First-principles data

diplatinum silicide (Pt2Si) (space group P6_3/mmc, #194), 20 GPa | DFT (r2SCAN) | atomic volume 13.6 Å³/atom [lab value: Pt2Si (I4/mmm) at ambient pressure: volume 15.49 Å³/atom (diffraction)]
CuCo2BiO4 (space group C2/m, #12), 20 GPa | DFT (LDA) (remark: doubtful) | electronic density of states near the Fermi level (within about 0.2 eV) 0.295 states/eV per atom
CuPt-ordered In2SbAs (space group R3m) | DFT (r2SCAN) (remark: doubtful) | electronic density of states near the Fermi level (within about 0.2 eV) 0.016 states/eV per atom
Bi3SbTe6 (space group Cm, #8), +2% (100) biaxial strain | PBE+D3(BJ) (remark: doubtful: the gap is so narrow that the bands may be crossed or inverted) | calculated minimum direct energy gap 0.065 eV
Al6N5Sb (space group P3m1) | SevenNet-0 (machine-learned potential) | enthalpy of formation -1.10 eV/atom
Sr2Cu2SiGe (space group Pmm2, #25), +2% (001) biaxial strain | DFT-PBE | electronic density of states near the Fermi level (within about 0.2 eV) 0.504 states/eV per atom
HfPbGeSiO8 (space group P-1, #2) | PET-MAD-S 1.6 (machine-learned potential) | shear modulus (VRH average) 108.8 GPa | Hill-averaged Young's modulus 280.4 GPa | ν_VRH 0.288 | aggregate compressional wave velocity V_P 6.828 km/s | shear sound speed (polycrystalline) 3.724 km/s | θ_D^el 558.9 K
Ag2AlGaSe4 (space group I-4, #82) | MS2 | electron effective mass m* 0.13 m_e